First-principles data

Calculations on tetragonal Ba2Cu2LaNbO8 [#123] with PBEsol (remark: doubtful) yield a density of states within about 0.4 eV of the Fermi level of 0.163 states/eV per atom.
Calculations on tetragonal O9Pb3SnTi2 [#123] with r2SCAN yield a mean electron mass of 0.75 electron masses.
Measurements on unstrained FeO4S (CrVO4 type, Cmcm) find an ordered moment of 4.1 μB (for Fe). With PBE, we obtain for α-FeO4S [#63] (+2.4% uniaxial strain along [100]) a largest spin moment on one atom of 3.344 μB and an energy relative to the unstrained cell of 1.891 meV/atom.
With PBE, we obtain for LiMn2Te4 [Fd-3m] (spins ferromagnetic) a density of states within about 0.4 eV of the Fermi level of 0.478 states/eV per atom and a largest spin moment on one atom of 3.616 μB.
Calculations on orthorhombic AlCoNiPt [#47] (+2% uniaxial strain along [001], other dimensions held) with LDA yield a density of states within about 0.2 eV of the Fermi level of 1.125 states/eV per atom, a mean Fermi velocity of 2.247 10⁵ m/s, a spin polarisation near the Fermi level of -53.90 % and a largest spin moment on one atom of 1.173 μB.
With PBE, we obtain for a sheet of Zr3TiSe4Te4 a calculated band gap of 0.0 eV.
With PBEsol, we obtain for monoclinic NbO8Ti3 [#12] a volume of 11 Å³ per atom.
With PBE+D3(BJ), we obtain for tetragonal CdLiO4P [#82] (remark: doubtful: it includes the strain energy of another functional's geometry) an energy of formation of -2.0 eV per atom.
With PET-MAD-S 1.6 (machine-learned potential), we obtain for orthorhombic OsSeTe [#31] a lowest optical phonon at the zone centre (negative if imaginary) of 106.4 cm⁻¹.
In experiments on Ga4GeO8 (C2/m), the volume is 10.84 Å³/atom (diffraction). With PBEsol, we obtain for α-Ga4GeO8 [#12] a volume of 11 Å³ per atom.
With PBE, we obtain for Cd2MgSSe2 [I-4m2] an elastic constant C13 of 41.05 GPa, an elastic constant C33 of 58.98 GPa, an elastic constant C44 of 22.98 GPa, a Poisson's ratio (Hill average) of 0.347, a longitudinal speed of sound in a polycrystal of 3.949 km/s and a transverse speed of sound in a polycrystal of 1.909 km/s.
Calculations on Mn2Ag4GaPb [R-3m] with SCAN yield a calculated band gap of 0.0 eV.
Calculations on rhombohedral GeSi2Sn [#160] (+1% uniaxial strain along [0001]) with RPBE yield a density of states within about 0.2 eV of the Fermi level of 0.051 states/eV per atom.
With WC, we obtain for monoclinic Mg3O8Zn5 [#6] (+1% biaxial strain in the (001) plane) a volume of 12 Å³ per atom.
With r2SCAN, we obtain for Mn3Al2O6 [Cm] a largest spin moment on one atom of 4.350 μB.
Calculations on rock-salt MgS (-1% uniaxial strain along [001]) with PBEsol yield an energy relative to the unstrained cell of 0.776 meV/atom and a uniaxial stress, positive in tension of -1.444 GPa.
Calculations on tetragonal NbO8Rb3 [#121] (-1.5% biaxial strain in the (100) plane) with r2SCAN yield a mean electron mass of 2.28 electron masses.
With PBEsol, we obtain for monoclinic Ge2MoNi3Si2 [#6] a mean distance from the Mo site to its 10 nearest neighbours of 2.634 Å.
Calculations on trigonal GeSn2Te3 [#164] with PET-OMat-S (machine-learned potential) yield an energy of formation of -0.2 eV per atom.
With PBE, we obtain for CdMnSe2 [R-3m] (+0.75% uniaxial strain along [0001]) a volume of 22 Å³ per atom.
Calculations on tetragonal CaNa [#123] with PBEsol yield a volume of 38 Å³ per atom.
Calculations on SrPbZr2O6 [Pmm2] with HSE06@PBE yield a calculated band gap of 4.8 eV.
Calculations on MgY2O4 [I4/mmm] (on the lattice of MgLa2O4) with HSE06 yield a calculated band gap of 4.1 eV.
Calculations on monoclinic C2HfTa [#12] (C2/m order) with rSCAN (remark: doubtful: it includes the strain energy of another functional's geometry) yield an energy of formation of -1.0 eV per atom.